Task: estimate the DD-RSH-CAM with spin-orbit coupling result for bismuth scandate (space group No. 161).
Answer: calculated band-gap energy 4.48 eV

Task: estimate the r2SCAN result for a (1 1 1)-oriented surface of barium zirconium tantalum oxide Ba2ZrTaO6 (space group No. 225).
Answer: E_surf 1.50 J m⁻²

Q: What does r2SCAN give for the Ca-Ni-Pt compound CaNi7Pt56 (space group No. 225)?
A: The site magnetic moment (max.) is 1.25 Bohr magnetons, the magnetization is 0.24 T, the unsigned degree of spin polarisation at EF is 21 % and the energy gain of the FM state over the most stable alternative spin configuration is 20 meV per magnetic atom.

Task: estimate the r2SCAN result for CaBiZnVO6 (space group No. 62).
Answer: energy above the convex hull of competing phases 31 meV/atom

Q: What does r2SCAN give for a (1 1 0)-oriented surface of tungsten carbide W35C37 (space group No. 8)?
A: The E_surf is 3.38 J m⁻².

Q: What does r2SCAN give for the palladium selenide Pd17Se2 (space group No. 38) (remark: the magnetic order is undecided)?
A: The magnetic moment is 0.24 μB per atom.

Task: estimate the DD-r2SCANH with spin-orbit coupling result for SrCa2B12O21 (space group No. 31).
Answer: calculated band-gap energy 10.73 eV

Q: What does r2SCAN give for ruthenium monoboride (space group No. 109)?
A: The density is 9.18 g/cm3, the energy above the convex hull of competing phases is 80 meV/atom, the crystal binding energy relative to isolated atoms is 6.52 eV per atom and the density of states at the Fermi level is 0.61 per eV per atom.

Q: What does r2SCAN+rVV10 give for Li3SbAs2O9 (space group No. 147)?
A: The energy of the next band above the CBM at the same k-point, relative to the CBM is 0.74 eV, the closest approach in energy of the top valence band to the next lower band around the VBM is 0.00 eV, the lowest hole effective mass in any crystal direction is 6.28 m_e, the maximum eigenvalue of the hole effective-mass tensor is 10.78 m_e, the absolute VBM offset between spin channels is 0.00 eV and the VB1–VB2 splitting at the VBM is 0.09 eV.

Task: estimate the r2SCAN result for Gd8Hf8O27 (space group P-4m2) (remark: the magnetic order is undecided).
Answer: magnetic moment 0.00 μB per atom

Q: What does r2SCAN give for MoPt2-type VPt2?
A: The E_f is -0.61 eV per atom.
When VPt2 (Immm) is measured, the formation enthalpy is -111.6 kJ/mol (direct synthesis calorimetry at 1473 K).

Q: What does r2SCAN+rVV10 give for a neutral La-site vacancy (V_La) in lanthanum iridium silicide La2IrSi3 (space group No. 20)?
A: The change in total supercell magnetisation on introducing a vacancy is 0.00 Bohr magnetons.

Q: What does r2SCAN give for the (001) surface of Ni3CuZn4 (space group P4/mmm) (no spin)?
A: The E_surf is 1.44 J m⁻².

Task: estimate the r2SCAN result for the Ni-Ga-Sn compound Ni2GaSn2 (space group No. 164).
Answer: magnetic moment 0.00 μB per atom

Task: estimate the a search for surface states (r2SCAN+rVV10) result for lead iodide (space group No. 58) (remark: may differ on a face or cut of like energy).
Answer: calculated intrusion of empty surface bands into the bulk gap 0.00 eV, calculated extent of occupied surface states into the band gap 0.12 eV and calculated total extent of surface states into the band gap 0.12 eV

Task: estimate the r2SCAN result for the barium platinum telluride Ba6Pt5Te11 (space group No. 12).
Answer: calculated band-gap energy 0.00 eV